formula, space group, case, method, mean atomic volume [Å3/atom], lab value
SrMgHfTiO6, "F-43m, cubic", -, r2SCAN, 12.5, -
ZnCdSn2O6, "R3, rhombohedral", +2.4% [0001] uniaxial strain, PBE, 12.9, -
ScInBN3, "P-3m1, trigonal", -, PET-OMat-S (machine-learned potential), 13.1, -
SrPbSn2O6, Pmm2, -, PBE, 14.0, -
CuSr2CBr, "P4/mmm, tetragonal", -, PBE, 23.5, -
NaTiNBr, "R3m, rhombohedral", ε_biax = +3% in the (0001) plane, optB86b-vdW, 16.8, -
Fe3Pb, "Fm-3m, cubic", -, r2SCAN, 14.7, -
GaBAsSb, R3m, -, PBE+D3(BJ), 20.6, -
SiO2, "Ama2, orthorhombic", -, Vashishta (force field), 14.6, SiO2 (P3221): volume 12.54 Å³/atom (diffraction)
YAl3, "Fm-3m, cubic", -, WC, 19.5, -
TiMoCoAl5, "P4/mmm, tetragonal", +0.5% [100] uniaxial strain, SevenNet-l3i5 (machine-learned potential), 14.8, -
BaSe3, "P-421m, tetragonal", +1.5% [100] uniaxial strain, LDA, 26.2, unstrained BaSe3 (P-421m): volume 28.15 Å³/atom (diffraction)